Computed values

Task: estimate the r2SCAN result for Ca4PCl5 in C2/m, no. 12.
Answer: minimum distance from Ca to its nearest neighbors 2.726 Å and first-shell Ca bond distance (max.) 2.906 Å

Task: estimate the HSEsol result for Ba2SrWO6 in Fm-3m, no. 225.
Answer: theoretical VBM–CBM gap 4.3 eV

Task: estimate the rev-vdW-DF2 result for Hg4Se3Te in Cm.
Answer: V/N 32 Å3/atom

Q: What does HSE06 give for Sc3N2 in R-3m, no. 166 (remark: without LO-TO splitting)?
A: The top zone-centre optical mode is 543 cm⁻¹.

Task: estimate the r2SCAN result for Be2Hg2ZnS5 in I-4m2, no. 119 (-2.4% uniaxial strain along [110]).
Answer: V/N 19 Å3/atom

Task: estimate the PBEsol result for MnCr2Se4 in P-1, no. 2 (-3% biaxial strain in the (001) plane).
Answer: first-shell Mn bond distance (max.) 2.584 Å and out-of-plane strain normal to (001) 2.618 %

Task: estimate the rigid-ion Morse (force field) result for BaSr3O4 in Pm-3m, no. 221 (at 4 GPa).
Answer: V/N 17 Å3/atom

Task: estimate the r2SCAN result for Al2O3 in Cmc21 (+1% biaxial strain in the (001) plane).
Answer: V/N 13 Å3/atom
Experimentally, unstrained Al2O3 (R-3c) has a volume of 8.47 Å³/atom (diffraction).

Task: estimate the PBEsol result for CaNiO2 in Cmcm, no. 63 (remark: without LO-TO splitting).
Answer: top zone-centre optical mode 726 cm⁻¹

Task: estimate the r2SCAN result for Sc3As2S in P-3m1, no. 164 (+3.6% biaxial strain in the (0001) plane, other dimensions held).
Answer: minimum optical phonon frequency ω_min at the Γ point (imaginary modes negative) 101.3 cm⁻¹

Task: estimate the HSE12 result for La2SSe2 in Immm, no. 71.
Answer: theoretical VBM–CBM gap 2.6 eV

Task: estimate the PBEsol result for Ba2BiI in R-3m, no. 166.
Answer: electron effective mass 0.35 m_0

Q: What does LDA give for SrScAu2Ga2 in P-3m1, no. 164?
A: The theoretical VBM–CBM gap is 0.0 eV.

Q: What does vdW-DF-C09 give for C15 LaCo2?
A: The theoretical VBM–CBM gap is 0.0 eV.

Q: What does PBEsol give for Zr3CdC in Pm-3m?
A: The resistivity ρ at 300 K is 33 μΩ·cm.

Task: estimate the PET-MAD-S 1.6 (machine-learned potential) result for MgZr2Au in P4mm, no. 99.
Answer: compression modulus 76 GPa

Q: What does PBEsol+D3 give for CuAgIn2Se2Te2 in P1, no. 1?
A: The V/N is 28 Å3/atom.

Task: estimate the DD-RSH-CAM result for Zn6S2TeSe3 in P1, no. 1.
Answer: theoretical VBM–CBM gap 3.0 eV

Task: estimate the AFQMC result for cubic ZnTe.
Answer: V/N 28 Å3/atom
In experiments on ZnTe (F-43m), the volume is 28.22 Å³/atom (diffraction).

Task: estimate the vdW-DF3-opt2 result for TiS2 in P42/mnm (remark: without LO-TO splitting).
Answer: top zone-centre optical mode 399 cm⁻¹

Q: What does PBEsol give for Cs2Li2SeTe in P4mm, no. 99?
A: The E_f is -1.1 eV per atom.

Q: What does BEEF-vdW give for YScAu2Ge2 in P3m1, no. 156?
A: The D(E) averaged from about 0.2 eV below to about 0.2 eV above EF is 0.279 states/eV per atom.

Task: estimate the r2SCAN result for CsInRuH6 in P312, no. 149.
Answer: compression modulus 40 GPa

Q: What does PBEsol give for PbBiO2F in P2_1/m, no. 11?
A: The lattice parameter along the a axis is 6.565 Å, the lattice parameter b is 3.839 Å, the c lattice constant is 7.685 Å, the crystallographic density Dx is 8.568 g cm⁻³, the average nearest-neighbor distance is 2.358 Å and the lattice angle β of the conventional cell is 110.8 degrees.

Task: estimate the PET-MAD-S 1.6 (machine-learned potential) result for Au2NaAg5 in Cmmm, no. 65.
Answer: G_Hill 28.50 GPa, modulus of elasticity (Hill average) 76.96 GPa, Γ-point frequency of the computational cell's topmost phonon branch 229.0 cm⁻¹, Poisson's ratio (Hill) 0.350, longitudinal sound speed in the polycrystalline material 3.326 km/s and vt (polycrystal) 1.597 km/s

Task: estimate the r2SCAN result for Ag5Al in P4/mmm, no. 123 (+1.5% uniaxial strain along [100], other dimensions held) (remark: without LO-TO splitting).
Answer: top zone-centre optical mode 235 cm⁻¹

Task: estimate the PBEsol result for AlBNAs in Pmm2, no. 25 (on the lattice of AlBNP) (remark: without LO-TO splitting).
Answer: top zone-centre optical mode 821 cm⁻¹

Task: estimate the r2SCAN result for Cd2Sc3InO8 in R-3m, no. 166.
Answer: lattice parameter along the a axis 6.393 Å, c lattice constant 15.72 Å, crystallographic density Dx 5.394 g cm⁻³, average nearest-neighbor distance 2.137 Å, minimum distance from O to its nearest neighbors 2.123 Å and first-shell O bond distance (max.) 2.199 Å

Task: estimate the r2SCAN result for Ca2PtO4 in Pbam, no. 55 (remark: without LO-TO splitting).
Answer: top zone-centre optical mode 604 cm⁻¹

Q: What does r2SCAN give for LaAlSeS in Pm, no. 6 (-0.8% biaxial strain in the (001) plane)?
A: The energy relative to the unstrained structure is 1.158 meV per atom and the ⟨σ∥⟩ (tension positive) is -0.991 GPa.

Task: estimate the MACE-MPA-0 (machine-learned potential) result for Ta2Hf2Ru in I4/mmm, no. 139.
Answer: minimum optical phonon frequency ω_min at the Γ point (imaginary modes negative) 66.72 cm⁻¹

Task: estimate the vdW-DF3-opt1 result for HfTiAl6 in P4/mmm, no. 123.
Answer: theoretical VBM–CBM gap 0.0 eV